- orthorhombic Al₂B₂N₃As [No. 25]: rev-vdW-DF2 hole effective mass (harmonic mean over directions) 1.494 m_e
- hexagonal Fe₉Ni₃C₅ [No. 189]: DFT-PBE total magnetic moment per atom 0.88 μB per atom
- trigonal CoAgNi [No. 156], uniaxial strain ∥ [0001]: -0.75%: MACE-MPA-0 (machine-learned potential) total energy per atom referenced to zero strain 0.499 meV atom⁻¹, uniaxial stress σ (positive in tension) -1.609 GPa
- zinc-blende AlAs [No. 216], biaxial ε∥ = +1%, (001) plane: GLLB-SC calculated energy band gap 2.44 eV; vs observed: unstrained AlAs (zinc blende, F-43m): band gap 2.15 eV (300 K, indirect)
- hexagonal InGaGe [No. 194]: PET-OMat-S (machine-learned potential) (remark: doubtful: it relaxed to a cell whose proportions differ from the given one's by over 8%) V/N 24.9 Å^3/atom
- wurtzite BeTe [No. 186], -3.6% biaxial strain in (0001), no Poisson relaxation: DFT-PBE average nearest-neighbor distance ⟨dNN⟩ 2.385 angstrom, shortest Te–neighbor distance in the first coordination shell 2.385 angstrom, longest Te bond length in the first coordination shell 2.429 angstrom
- cubic CsBiO₃ [No. 221], uniaxial strain ∥ [001]: -1.6%: PET-OMat-S (machine-learned potential) V/N 17.1 Å^3/atom
- Cs2AgYCl6 [Fm-3m], +2% biaxial strain in the (001) plane, other dimensions held: MS2 calculated energy band gap 4.13 eV
- ScInS₃, sheet: DFT-PBE average nearest-neighbor distance ⟨dNN⟩ 2.472 angstrom, thickness between the outermost atoms 6.277 angstrom, lattice parameter a 3.872 angstrom, average first-shell bond length around the S site 2.568 angstrom
- HfZr2TiO8 [C222]: PET-OMAD-S (machine-learned potential) V/N 13.4 Å^3/atom
- monoclinic Ti₃V₃C₂N₄ [No. 12]: PET-OMat-S (machine-learned potential) V/N 9.4 Å^3/atom
- HfS₃, sheet, biaxial in-plane strain ε = +2.4%: DFT-r2SCAN electron affinity 4.68 eV
- ScAlB2N4 [Pm]: DFT-PBE (remark: doubtful) hole effective mass (harmonic mean over directions) 1.311 m_e
- orthorhombic FeCoPtNi [No. 47], +1.6% biaxial strain in (010), no Poisson relaxation: optB88-vdW total magnetic moment per atom 1.41 μB per atom; vs observed: unstrained FeCoPtNi (alloy, Fm-3m): saturation moment per atom 1.452 μB (50 K, isothermal magnetization)
- TaPbSe2 [P-6m2], -3% uniaxial strain along [11-20]: DFT-PBEsol (remark: without LO-TO splitting) highest optical phonon frequency at Γ 286 cm^-1
- trigonal Sc₃AlIn₂N₆ [No. 157]: DFT-PBEsol total (electronic + ionic) dielectric constant 13.1